Calculations on BaPbZr2O6 (Cm) with GGA-PBEsol yield an enthalpy of formation of -3.0 eV per atom.
With rev-vdW-DF2, we obtain for trigonal Sr₃SnI₈ (P3m1) (remark: doubtful) a harmonic average of the effective mass of holes over crystal directions of 4.073 m_e.
Calculations on tetragonal BAl₂Sb₃ (I-4m2) with r²SCAN (remark: without LO-TO splitting) yield an ω_max(Γ) of 508 cm-1.
With GGA-PBEsol, we obtain for InAlPAs (R3m) a cell length a of 4.087 angstrom, a lattice parameter c of 19.96 angstrom, a calculated density of 4.273 g/cm³ and a mean NN distance of 2.430 angstrom.
Calculations on monoclinic In₂GaAlO₆ (Cm) (-1% biaxial strain in the (001) plane) with r²SCAN yield an electron effective mass of 0.25 m_e.
With PBE+D3, we obtain for Sb2Te3 (R-3m) (at 6 GPa) a minimum optical phonon frequency ω_min at the Γ point (imaginary modes negative) of 68.65 cm-1.
With GGA-PBE, we obtain for tetragonal CrTaN₂ (P4/mmm) (remark: doubtful: it includes the strain energy of another functional's geometry) an enthalpy of formation of -0.7 eV per atom.
Experimentally, Mg2Sn (Fm-3m) at ambient pressure has a volume of 25.80 Å³/atom (diffraction). Calculations on cubic Mg₂Sn (at 2 GPa) with CHGNet 0.3.0 (machine-learned potential) yield an atomic volume of 25 Å3/atom.